Calculated properties

1. RbSrRhF6 (rubidium strontium rhodium fluoride) (space group P312): LDA volume 16.2 Å³/atom
2. V2Mn3Si (vanadium manganese silicide) (space group R-3m): PBEsol volume 11.7 Å³/atom
3. Ca2ZnCd3Ga2Al2 (space group C2): N12 volume 20.9 Å³/atom
4. InGa3AlN5 (indium gallium aluminum nitride) (space group R3m), +1.6% equibiaxial strain in (0001): r2SCAN volume 12.3 Å³/atom
5. BeCdO2 (space group Pmc21): SevenNet-l3i5 (machine-learned potential) volume 11.0 Å³/atom
6. Co2CuIn (space group P4/mmm): PET-OMat-S (machine-learned potential) (remark: doubtful: it relaxed to a cell whose proportions differ from the given one's by over 8%) volume 13.5 Å³/atom
7. Ti3MoAl2C2 (titanium molybdenum aluminum carbide) (space group P3m1): PBEsol volume 13.4 Å³/atom
8. LiZnH3 (lithium zinc hydride) (space group R-3c): r2SCAN volume 9.6 Å³/atom
9. Ag5Pt (space group Pmmm): r2SCAN volume 16.8 Å³/atom
10. zinc-blende MgS: SCAN+rVV10 volume 22.3 Å³/atom [measured: MgS (Fm-3m): volume 17.61 Å³/atom (diffraction)]
11. KYS2 (potassium yttrium sulfide) (space group R-3m), -1% equibiaxial strain in (11-20): r2SCAN+D3(BJ)-ATM volume 25.1 Å³/atom [measured: unstrained KYS2 (R-3m): volume 25.54 Å³/atom (293 K, diffraction)]
12. C15 TaV2 (space group Fd-3m): PBEsol volume 14.6 Å³/atom [measured: volume 15.29 Å³/atom (diffraction)]